Calculations on cubic InHf3N4 (Pm-3m) with DFT-PBE yield a longitudinal wave velocity of the polycrystalline aggregate of 5.555 km/s, an aggregate shear-wave velocity V_S of 3.025 km/s and a θ_D^el of 437.6 K.

Experimentally, HgS (cinnabar, P3121) has a longitudinal speed of sound of 2.4 km/s and a transverse speed of sound of 1.27 km/s. Experimentally, HgS (phase not stated) has a Debye temperature of 152 K (calorimetric, extrapolated to 0 K). Calculations on rock-salt HgS (Fm-3m) with CHGNet 0.3.0 (machine-learned potential) yield a longitudinal wave velocity of the polycrystalline aggregate of 2.772 km/s, an aggregate shear-wave velocity V_S of 0.782 km/s and a θ_D^el of 95.19 K.

With PET-OMat-S (machine-learned potential), we obtain for cubic Cu2Na (Fd-3m) (at the lattice parameters of NaPt2) a longitudinal wave velocity of the polycrystalline aggregate of 3.415 km/s, an aggregate shear-wave velocity V_S of 1.997 km/s and a θ_D^el of 250.9 K.

Calculations on cubic ordered GaSb0.25As0.75 (P-43m) (at the lattice parameters of In4SbAs3) with DFT-PBEsol (remark: doubtful: the k-mesh, or the interpolation on it, may be too coarse) yield a longitudinal wave velocity of the polycrystalline aggregate of 3.441 km/s, an aggregate shear-wave velocity V_S of 2.356 km/s and a θ_D^el of 246.4 K.

With MACE-MPA-0 (machine-learned potential), we obtain for cubic WAgO3 (Pm-3m) a longitudinal wave velocity of the polycrystalline aggregate of 5.427 km/s, an aggregate shear-wave velocity V_S of 2.715 km/s and a θ_D^el of 386.6 K.

In the lab, CsBr (Pm-3m) shows a longitudinal speed of sound of 2.464 km/s (CsCl structure, polycrystal, derived from elastic constants and density, VRH average), a transverse speed of sound of 1.393 km/s (CsCl structure, polycrystal, derived from elastic constants and density, VRH average) and a Debye temperature of 136.8 K (CsCl structure, 293 K, from elastic constants, Hill average of single-crystal constants). Calculations on CsCl-type cesium bromide (Pm-3m) with SevenNet-0 (machine-learned potential) yield a longitudinal wave velocity of the polycrystalline aggregate of 2.213 km/s, an aggregate shear-wave velocity V_S of 1.210 km/s and a θ_D^el of 115.1 K.

With MACE-MPA-0 (machine-learned potential), we obtain for cubic Pt3Sc (Pm-3m) (at the lattice parameters of ScGa3) a longitudinal wave velocity of the polycrystalline aggregate of 3.891 km/s, an aggregate shear-wave velocity V_S of 2.094 km/s and a θ_D^el of 267.7 K.

With PET-OMat-S (machine-learned potential), we obtain for B2 RuAl a longitudinal wave velocity of the polycrystalline aggregate of 6.419 km/s, an aggregate shear-wave velocity V_S of 3.499 km/s and a θ_D^el of 487.1 K.

With PET-OMat-S (machine-learned potential), we obtain for AuCu3-type Tl3Y a longitudinal wave velocity of the polycrystalline aggregate of 2.498 km/s, an aggregate shear-wave velocity V_S of 1.245 km/s and a θ_D^el of 138.1 K.

Experimentally, RbBi2 (Fd-3m) has a Debye temperature of 127 K (single crystal, calorimetric, low-temperature specific heat). With PET-OMat-S (machine-learned potential), we obtain for RbBi2 (Fd-3m) a longitudinal wave velocity of the polycrystalline aggregate of 2.571 km/s, an aggregate shear-wave velocity V_S of 1.345 km/s and a θ_D^el of 133.2 K.

Experimentally, unstrained Mg2Pb (Fm-3m) has a Debye temperature of 274 K. Calculations on cubic magnesium plumbide (Fm-3m) (at the lattice parameters of Mg2Sn) with DFT-PBEsol yield a longitudinal wave velocity of the polycrystalline aggregate of 3.856 km/s, an aggregate shear-wave velocity V_S of 2.198 km/s and a θ_D^el of 247.2 K.

Calculations on cubic AlMoWNi (F-43m) with EAM (force field) yield a longitudinal wave velocity of the polycrystalline aggregate of 4.529 km/s, an aggregate shear-wave velocity V_S of 2.092 km/s and a θ_D^el of 281.7 K.

Experiment gives CdO (Fm-3m) a Debye temperature of 415 K (cubic). Calculations on rock salt cadmium oxide with DFT-r2SCAN yield a longitudinal wave velocity of the polycrystalline aggregate of 5.199 km/s, an aggregate shear-wave velocity V_S of 2.531 km/s and a θ_D^el of 358.5 K.

Calculations on rock salt tin monophosphide (Fm-3m) with PET-OMAD-S (machine-learned potential) yield a longitudinal wave velocity of the polycrystalline aggregate of 4.781 km/s, an aggregate shear-wave velocity V_S of 2.701 km/s and a θ_D^el of 324.6 K.

When Ge (Fd-3m) is measured, the longitudinal speed of sound is 5.41 km/s. When Ge (cubic, Fd-3m) is measured, the transverse speed of sound is 3.207 km/s (0 K). When Ge (diamond type, Fd-3m) is measured, the Debye temperature is 360 K. Calculations on beta-tin germanium (I41/amd) with DFT-PBEsol yield a longitudinal wave velocity of the polycrystalline aggregate of 4.509 km/s, an aggregate shear-wave velocity V_S of 2.496 km/s and a θ_D^el of 313.9 K.

With DFT (LDA), we obtain for CuAu-I ordered In0.5Ga0.5As (P-4m2) (remark: doubtful: the run may have ended in a false, metastable or unconverged electronic or spin state) a longitudinal wave velocity of the polycrystalline aggregate of 4.406 km/s, an aggregate shear-wave velocity V_S of 2.394 km/s and a θ_D^el of 271.4 K.

With MACE-MPA-0 (machine-learned potential), we obtain for cubic Mn2CoFe (Fm-3m) a longitudinal wave velocity of the polycrystalline aggregate of 5.808 km/s, an aggregate shear-wave velocity V_S of 3.344 km/s and a θ_D^el of 486.9 K.

With PET-OMat-S+D3(BJ) (machine-learned potential), we obtain for cubic RuTaSb (F-43m) a longitudinal wave velocity of the polycrystalline aggregate of 4.993 km/s, an aggregate shear-wave velocity V_S of 2.251 km/s and a θ_D^el of 282.2 K.

Calculations on L12 Ni3Ge with PET-OMat-S (machine-learned potential) yield a longitudinal wave velocity of the polycrystalline aggregate of 5.809 km/s, an aggregate shear-wave velocity V_S of 3.106 km/s and a θ_D^el of 459.5 K.

As measured, unstrained SrHfO3 (orthorhombic perovskite, Pnma) has a longitudinal speed of sound of 6118 m/s (ceramic, 298 K, 91% dense, ultrasonic pulse-echo), a transverse speed of sound of 3531 m/s, or 3.531 km/s (ceramic, 298 K, 91% dense, ultrasonic pulse-echo) and a Debye temperature of 490 K (ceramic, from elastic constants, 91% dense, ultrasonic pulse-echo). With PET-MAD-S 1.6 (machine-learned potential), we obtain for cubic strontium hafnate (Pm-3m) (at the lattice parameters of SrTiO3) a longitudinal wave velocity of the polycrystalline aggregate of 7.842 km/s, an aggregate shear-wave velocity V_S of 4.200 km/s and a θ_D^el of 611.4 K.

With PET-OMat-S (machine-learned potential), we obtain for cubic MoNiPb2O6 (Fm-3m) a longitudinal wave velocity of the polycrystalline aggregate of 5.000 km/s, an aggregate shear-wave velocity V_S of 2.572 km/s and a θ_D^el of 366.4 K.

Calculations on cubic SnW3C (Pm-3m) with SevenNet-l3i5 (machine-learned potential) yield a longitudinal wave velocity of the polycrystalline aggregate of 4.514 km/s, an aggregate shear-wave velocity V_S of 1.927 km/s and a θ_D^el of 261.3 K.

As measured, AlN (P63mc) has a longitudinal speed of sound of 11 km/s and a Debye temperature of 1150 K (298 K). As measured, AlN (wurtzite, P63mc) has a transverse speed of sound of 6333 m/s. Calculations on cubic aluminum nitride (F-43m) with AM05 yield a longitudinal wave velocity of the polycrystalline aggregate of 10.54 km/s, an aggregate shear-wave velocity V_S of 6.066 km/s and a θ_D^el of 916.4 K.

With SevenNet-0 (machine-learned potential), we obtain for cubic TaHgO3 (Pm-3m) a longitudinal wave velocity of the polycrystalline aggregate of 4.846 km/s, an aggregate shear-wave velocity V_S of 2.368 km/s and a θ_D^el of 336.3 K.

Calculations on monoclinic ordered GaP0.75As0.25 (Cm) with r²SCAN+D3(BJ) yield a longitudinal wave velocity of the polycrystalline aggregate of 5.978 km/s, an aggregate shear-wave velocity V_S of 3.522 km/s and a θ_D^el of 424.2 K.

With PET-OMAD-S (machine-learned potential), we obtain for cubic AlPtNb6 (Pm-3) a longitudinal wave velocity of the polycrystalline aggregate of 5.090 km/s, an aggregate shear-wave velocity V_S of 2.580 km/s and a θ_D^el of 335.3 K.

Experimentally, HfC (Fm-3m) has a Debye temperature of 553 K (from elastic constants, per gram-atom of alloy). With DFT-r2SCAN, we obtain for hexagonal hafnium carbide (P63/mmc) (NiAs-type before relaxation) a longitudinal wave velocity of the polycrystalline aggregate of 5.923 km/s, an aggregate shear-wave velocity V_S of 3.490 km/s and a θ_D^el of 486.5 K.

Measurements on unstrained SrB6 (Pm-3m) find a Debye temperature of 889 K. Calculations on cubic strontium hexaboride (Pm-3m) (at the lattice parameters of LaB6) with MACE-MPA-0 (machine-learned potential) yield a longitudinal wave velocity of the polycrystalline aggregate of 9.011 km/s, an aggregate shear-wave velocity V_S of 5.103 km/s and a θ_D^el of 773.9 K.

Calculations on cubic NiTaSi (F-43m) with SevenNet-0 (machine-learned potential) yield a longitudinal wave velocity of the polycrystalline aggregate of 4.467 km/s, an aggregate shear-wave velocity V_S of 1.726 km/s and a θ_D^el of 236.9 K.

As measured, GaN (P63mc) has a transverse speed of sound of 4.44 km/s (from the single-crystal elastic constants) and a Debye temperature of 592 K (calorimetric, T→0 limit from published cryogenic heat capacities). As measured, GaN (wurtzite, P63mc) has a longitudinal speed of sound of 8 km/s. Calculations on rock salt gallium nitride (Fm-3m) with PET-OMat-S (machine-learned potential) yield a longitudinal wave velocity of the polycrystalline aggregate of 7.341 km/s, an aggregate shear-wave velocity V_S of 4.291 km/s and a θ_D^el of 662.7 K.

Calculations on L12 Pt3Al (at the lattice parameters of MnPt3) with MACE-MPA-0 (machine-learned potential) yield a longitudinal wave velocity of the polycrystalline aggregate of 4.502 km/s, an aggregate shear-wave velocity V_S of 2.244 km/s and a θ_D^el of 302.8 K.

In the lab, LiCl (Fm-3m) shows a Debye temperature of 422 K. In the lab, LiCl (rock salt, Fm-3m) shows a longitudinal speed of sound of 5.17 km/s (300 K, Hill average of single-crystal constants, ultrasonic pulse) and a transverse speed of sound of 3.052 km/s (295 K, Hill average of measured single-crystal constants, ultrasonic pulse). Calculations on zinc blende lithium chloride with DFT-PBEsol yield a longitudinal wave velocity of the polycrystalline aggregate of 4.563 km/s, an aggregate shear-wave velocity V_S of 2.142 km/s and a θ_D^el of 263.9 K.